Computed values

crystal, space group, system, method, remark, result, observed
hexagonal potassium bismuthide, P63/mmc, -, DFT-PBEsol, -, V/N 44 Å^3/atom, volume 45.17 Å³/atom (diffraction)
Ga2Ir2ScSr, P-3m1, -, rev-vdW-DF2, -, V/N 20 Å^3/atom, -
ordered Mg0.5Zn0.5S0.75Te0.25, R3m, -, DFT-r2SCAN, -, E_form -1.1 eV atom⁻¹, -
LuIBr, P21/m, -, rVV10, -, avg. NN distance at the Lu site (6 neighbors) 2.944 Å, -
Cd5SSe5Zn, P3m1, "(0001) biaxial strain, ε = -3%", DFT-HSE06, -, lattice constant a 4.130 Å; lattice constant c 21.51 Å; ρ_calc 5.509 g/cm3; mean distance to the closest neighbouring atom 2.568 Å; shortest center-to-vertex distance in the S coordination polyhedron 2.472 Å; maximum distance from S to its first-shell neighbors 2.538 Å, -
La4PdAuSn8, Cm, -, SOGGA, -, "near-Fermi-level density of states (DOS, window half-width ≈ 0.4 eV) 0.403 states/eV per atom", -
Al2FeHf2Ir2Mn, P-4m2, -, rVV10, -, elastic modulus C13 144.3 GPa; elastic modulus C33 291.6 GPa; elastic modulus C44 99.99 GPa; maximum site-projected spin moment 0.985 Bohr magnetons; magnetocrystalline anisotropy energy (positive for an easy axis) -0.062 meV/atom; E_MCA/V (easy axis positive) -0.653 MJ/m³, -
Mg2Se5TeZn4, Cm, -, DFT-HSE06, -, calculated direct band gap 2.047 eV, -
Fe3Mo, Pm-3n, -, DFT-PBEsol, -, elastic modulus C44 63.53 GPa; maximum site-projected spin moment 2.038 Bohr magnetons; VRH Poisson's ratio 0.322; polycrystalline longitudinal sound velocity 6.337 km/s; aggregate shear-wave velocity V_S 3.245 km/s; Debye temperature Θ_D from the average sound velocity 471.3 K, -
HfS2Te2W, P-3m1, -, r2SCAN+D3(BJ), -, E_form -0.7 eV atom⁻¹, -
BiCsSr, P4/nmm, at 3 GPa, PBEsol+D3(BJ), -, conduction-band effective mass 0.17 m_0, -
Cd5MgSe6, P-62m, -, DFT-r2SCAN, -, V/N 27 Å^3/atom, -
AlLaPd, Pnma, -, PET-OMat-S (machine-learned potential), without LO-TO splitting, top zone-centre optical mode 244 cm^-1, -
PtSe2Te4Ti2, P-6m2, lattice fixed to that of PtMo2Se2Te4, DFT-HSE06, -, calculated energy band gap 0.0 eV, -
TiSn2PtS8, Cm, -, r2SCAN+rVV10, -, V/N 21 Å^3/atom, -
CrFe4Pt18V, I4/mmm, "(001) biaxial strain, ε = -1.6%", DFT-PBEsol, not the ground state, total magnetic moment per atom 0.9 Bohr magnetons per atom, -
CrF6V, R-3, -, DFT-HSE06, -, calculated energy band gap 3.7 eV, -
Gd3NSn, Pm-3m, -, MACE-MPA-0 (machine-learned potential), -, bulk modulus 87 GPa, -
C4H4P8, P21/c, -, PBEsol+D3(BJ), -, calculated energy band gap 0.0 eV, -
N3Cl (chlorine azide), Cmc21, at 4 GPa, r2SCAN+D3(BJ), -, conduction-band effective mass 1.13 m_0, -
Nb4P5, I4/m, "(001) biaxial strain, ε = -0.5%", DFT-r2SCAN, -, lattice constant a 7.827 Å; lattice constant c 4.989 Å; ρ_calc 5.721 g/cm3; mean distance to the closest neighbouring atom 2.485 Å; shortest center-to-vertex distance in the Nb coordination polyhedron 2.478 Å; maximum distance from Nb to its first-shell neighbors 2.594 Å, -
ScLi4Sn, F-43m, -, DFT-r2SCAN, -, "near-Fermi-level density of states (DOS, window half-width ≈ 0.2 eV) 0.819 states/eV per atom", -
B4Nb3, Immm, -, DFT-r2SCAN, -, lattice constant a 3.145 Å; b-axis lattice constant 3.302 Å; lattice constant c 14.10 Å; ρ_calc 7.304 g/cm3; mean distance to the closest neighbouring atom 2.071 Å; shortest center-to-vertex distance in the B coordination polyhedron 1.811 Å, "a = 3.137, b = 3.305, c = 14.82 Å (diffraction, on the paper's own axes), density 7.33 g/cm³ (D7b, orthorhombic)"
Ga3Ni12Ru, P4/mmm, -, MS-PBEl, doubtful: it includes the strain energy of another functional's geometry, E_form -0.2 eV atom⁻¹, -
AlCl6Sb, C2/m, "biaxially strained by +1% in the (010) plane, cell otherwise fixed", rev-vdW-DF2, -, E(ε) − E(0) 0.021 meV/atom; mean in-plane normal stress in the tension-positive convention 0.181 GPa, -
CoRu4Zr5, P4/mmm, at 12 GPa, DFT (LDA), doubtful, "near-Fermi-level density of states (DOS, window half-width ≈ 0.2 eV) 0.455 states/eV per atom", -
Sb4SiSe8, F-43m, -, DFT-PBEsol, -, hole effective mass (harmonic mean over directions) 0.520 m_0, -
Ga2Ge2S5, P-3m1, -, r2SCAN+rVV10, -, lattice constant a 3.630 Å; lattice constant c 14.97 Å; ρ_calc 4.325 g/cm3; mean distance to the closest neighbouring atom 2.502 Å, -
AlScSnZn, Pmmm, -, DFT-r2SCAN, -, bulk modulus 80 GPa, -
2H-silver aluminate, -, "(11-20) biaxial strain, ε = +1.2%", DD-r2SCANH, -, calculated direct band gap 4.282 eV; median optical excitation energy 7.013 eV, -
Cl2CrF4La, I4/mmm, magnetic ordering: ferromagnetic, r2SCAN+rVV10, -, total magnetic moment per atom 0.4 Bohr magnetons per atom, -
Au2U, P6/mmm, -, DFT-PBEsol, not the ground state, total magnetic moment per atom 0.7 Bohr magnetons per atom, -